When ordered TaAs0.75P0.25 in C2 is calculated with PBEsol, the atomic volume is 17 Å³ per atom.
Experimentally, CdS (F-43m) has a volume of 24.81 Å³/atom (diffraction). We ran PBEsol on zinc-blende cadmium sulfide in F-43m and found that its atomic volume is 25 Å³ per atom.
When ordered Hf0.8Ti0.2C in C2/m is calculated with PET-MAD-S 1.6 (machine-learned potential), the atomic volume is 12 Å³ per atom.
We ran PBEsol on TaNbP2 in Cm and found that its atomic volume is 16 Å³ per atom.
When PbWO4 (I41/a) is measured, the volume is 14.87 Å³/atom (1 K, diffraction). We ran PBE on stolzite (lead tungstate) and found that its atomic volume is 16 Å³ per atom.
As measured, SiC (F-43m) has a volume of 10.35 Å³/atom (diffraction). When β-silicon carbide is calculated with r2SCAN, the atomic volume is 10 Å³ per atom.
Experiment gives GaP (F-43m) a volume of 20.24 Å³/atom (diffraction). We ran SevenNet-0 (machine-learned potential) on wurtzite gallium phosphide and found that its atomic volume is 21 Å³ per atom.
We ran PET-MAD-S 1.6 (machine-learned potential) on AgCu2Sn in Pmmn and found that its atomic volume is 16 Å³ per atom.
When Si (Fd-3m) is measured, the volume is 20.02 Å³/atom (diffraction). When Si (silicon) in Cmcm is calculated with PBE, the atomic volume is 21 Å³ per atom.
We ran PET-MAD-S 1.6 (machine-learned potential) on AlGaP2 in Cm and found that its atomic volume is 20 Å³ per atom.
We ran PBEsol on ordered MgSi0.5Ge0.5O3 in Cm and found that its atomic volume is 10 Å³ per atom.
We ran PET-OMAD-S (machine-learned potential) on ordered Cd0.25Mg0.75S0.75Se0.25 in R3m and found that its atomic volume is 24 Å³ per atom.
We ran rVV10 on Pb4S3O in Pm and found that its atomic volume is 27 Å³ per atom.
When SnSiGe2 in Cm is calculated with GFN1-xTB (tight binding), the atomic volume is 25 Å³ per atom.
In experiments on Li2Se (Fm-3m), the volume is 18.05 Å³/atom (diffraction). When antifluorite lithium selenide is calculated with PET-OMat-S (machine-learned potential), the atomic volume is 18 Å³ per atom.
We ran PBEsol on SrAlSiH in P3m1 and found that its atomic volume is 18 Å³ per atom.
Experiment gives PbTe (Fm-3m) a volume of 33.36 Å³/atom (120 K, diffraction). When rock-salt lead telluride in Fm-3m is calculated with PBEsol, the atomic volume is 34 Å³ per atom.
As measured, InBi (P4/nmm) has a volume of 29.88 Å³/atom (diffraction). We ran MACE-MPA-0 (machine-learned potential) on InBi in F-43m and found that its atomic volume is 39 Å³ per atom.
When Pb5S4Se in I4/mmm is calculated with PET-OMAD-S (machine-learned potential), the atomic volume is 26 Å³ per atom.
When Cd2AsI in P3m1 is calculated with PBE+D3(BJ), the atomic volume is 33 Å³ per atom.
When Na2SO4 (Fddd) is measured, the volume is 12.67 Å³/atom (diffraction). We ran LDA on thenardite (sodium sulfate) in Fddd and found that its atomic volume is 12 Å³ per atom.
When TlAgAl2F8 in I4/mmm is calculated with r2SCAN, the atomic volume is 13 Å³ per atom.
In the lab, FeSbS (P21/c) shows a volume of 16.63 Å³/atom (diffraction). We ran PET-OMAD-S (machine-learned potential) on FeSbS in P21/c and found that its atomic volume is 16 Å³ per atom.
We ran PET-MAD-S 1.6+D3(BJ) (machine-learned potential) on Ca3MgCl8 in C2/m and found that its atomic volume is 26 Å³ per atom.